Calculated properties

1. HfCrCuSe4 (space group No. 74): r²SCAN largest local moment 2.95 μB, magnetisation μ_0M 0.00 T, ferromagnetic stabilization energy relative to the lowest competing magnetic order -10 meV per magnetic atom
2. Fe2Ge3O8 (space group No. 212): HSE06 (remark: the magnetic order is undecided) largest local moment 3.32 μB, magnetisation μ_0M 0.00 T, ferromagnetic stabilization energy relative to the lowest competing magnetic order -15 meV per magnetic atom
3. CuFe4Ti5 (space group No. 123): r²SCAN (remark: the magnetic order is undecided) largest local moment 1.43 μB, magnetisation μ_0M 0.03 T, absolute spin polarisation at the Fermi level 2 %
4. Y7InCr8Te8O48 (space group P-1): r2SCANh largest local moment 2.43 μB, magnetisation μ_0M 0.00 T, ferromagnetic stabilization energy relative to the lowest competing magnetic order -5 meV per magnetic atom
5. Al3VSc2 (space group No. 166): r²SCAN largest local moment 2.13 μB, magnetisation μ_0M 0.00 T, absolute spin polarisation at the Fermi level 0.00 %, ferromagnetic stabilization energy relative to the lowest competing magnetic order -164 meV per magnetic atom
6. SrV4O10 (space group P-1): r²SCAN (remark: the magnetic order is undecided) largest local moment 0.56 μB, magnetisation μ_0M 0.12 T, ferromagnetic stabilization energy relative to the lowest competing magnetic order 0.0 meV per magnetic atom
7. MnLi2Br6 (space group No. 148): r2SCAN+rVV10 largest local moment 3.18 μB, magnetisation μ_0M 0.16 T, ferromagnetic stabilization energy relative to the lowest competing magnetic order 3 meV per magnetic atom
8. kieserite-type NiSeO4·H2O: r2SCAN+U largest local moment 1.72 μB, magnetisation μ_0M 0.00 T, ferromagnetic stabilization energy relative to the lowest competing magnetic order -4 meV per magnetic atom
9. ordered Zr13.5Ti0.5Te13 (space group No. 187): r²SCAN (remark: the magnetic order is undecided) largest local moment 1.57 μB, magnetisation μ_0M 0.00 T, absolute spin polarisation at the Fermi level 0.00 %
10. MnCuCsF6 (space group No. 15): r²SCAN largest local moment 3.17 μB, magnetisation μ_0M 0.00 T, ferromagnetic stabilization energy relative to the lowest competing magnetic order -42 meV per magnetic atom
11. TiFeBiSrO6 (space group No. 146): r2SCAN+U largest local moment 3.97 μB, magnetisation μ_0M 0.00 T, ferromagnetic stabilization energy relative to the lowest competing magnetic order -13 meV per magnetic atom
12. Bi2CoTm6 (space group No. 189): r²SCAN (remark: 4f moments left out) largest local moment 1.17 μB, magnetisation μ_0M 0.15 T, absolute spin polarisation at the Fermi level 44 %, ferromagnetic stabilization energy relative to the lowest competing magnetic order 72 meV per magnetic atom
13. ThCr2Si2-type Co2PrP2: r²SCAN (remark: 4f moments left out) largest local moment 0.84 μB, magnetisation μ_0M 0.26 T, absolute spin polarisation at the Fermi level 10 %, ferromagnetic stabilization energy relative to the lowest competing magnetic order 6 meV per magnetic atom; vs experiment: ordered moment = 3.08 μB (for Pr, 1.6 K, neutron powder diffraction)
14. MnTaGe (space group No. 189): r²SCAN (remark: the magnetic order is undecided) largest local moment 3.02 μB, magnetisation μ_0M 0.21 T, absolute spin polarisation at the Fermi level 23 %, ferromagnetic stabilization energy relative to the lowest competing magnetic order -71 meV per magnetic atom
15. Cr7HoCa8F40 (space group No. 2): r2SCAN+U (remark: 4f moments left out; the magnetic order is undecided) largest local moment 2.39 μB, magnetisation μ_0M 0.04 T, ferromagnetic stabilization energy relative to the lowest competing magnetic order -1 meV per magnetic atom
16. Ru2PuCa2 (space group No. 15): r²SCAN largest local moment 3.87 μB, magnetisation μ_0M 0.39 T, absolute spin polarisation at the Fermi level 9 %, ferromagnetic stabilization energy relative to the lowest competing magnetic order 7 meV per magnetic atom
17. Cu8Ba8O19 (space group No. 1): r²SCAN (remark: the magnetic order is undecided) largest local moment 0.50 μB, magnetisation μ_0M 0.04 T, absolute spin polarisation at the Fermi level 71 %, ferromagnetic stabilization energy relative to the lowest competing magnetic order -2 meV per magnetic atom
18. Sr4Ca3CdCo4P8O32 (space group No. 1): r2SCAN+U largest local moment 2.58 μB, magnetisation μ_0M 0.00 T, ferromagnetic stabilization energy relative to the lowest competing magnetic order -2 meV per magnetic atom
19. TaTiFeO6 (space group No. 102): HSE06 largest local moment 4.06 μB, magnetisation μ_0M 0.00 T, ferromagnetic stabilization energy relative to the lowest competing magnetic order -5 meV per magnetic atom
20. spinel Cr2CuSe4: r²SCAN largest local moment 2.86 μB, magnetisation μ_0M 0.44 T, absolute spin polarisation at the Fermi level 52 %, ferromagnetic stabilization energy relative to the lowest competing magnetic order 38 meV per magnetic atom; vs experiment: ordered moment = 2.3179 μB (spinel, for Cr, 298 K, B site), saturation moment per atom = 0.706 μB (spinel, 4 K)
21. Al16Ru7Zr6 (space group No. 225): r2SCAN+rVV10 largest local moment 0.20 μB, magnetisation μ_0M 0.00 T, absolute spin polarisation at the Fermi level 0.00 %, ferromagnetic stabilization energy relative to the lowest competing magnetic order -4 meV per magnetic atom
22. Ga5Mn2Y (space group No. 139): r²SCAN largest local moment 3.47 μB, magnetisation μ_0M 0.00 T, absolute spin polarisation at the Fermi level 0.00 %, ferromagnetic stabilization energy relative to the lowest competing magnetic order -14 meV per magnetic atom
23. Gd3La (space group No. 194): r²SCAN largest local moment 7.61 μB, magnetisation μ_0M 2.02 T, absolute spin polarisation at the Fermi level 22 %, ferromagnetic stabilization energy relative to the lowest competing magnetic order 7 meV per magnetic atom
24. Ti2Cu2Nd2Ba2O11 (space group No. 123): r²SCAN (remark: 4f moments left out) largest local moment 0.51 μB, magnetisation μ_0M 0.00 T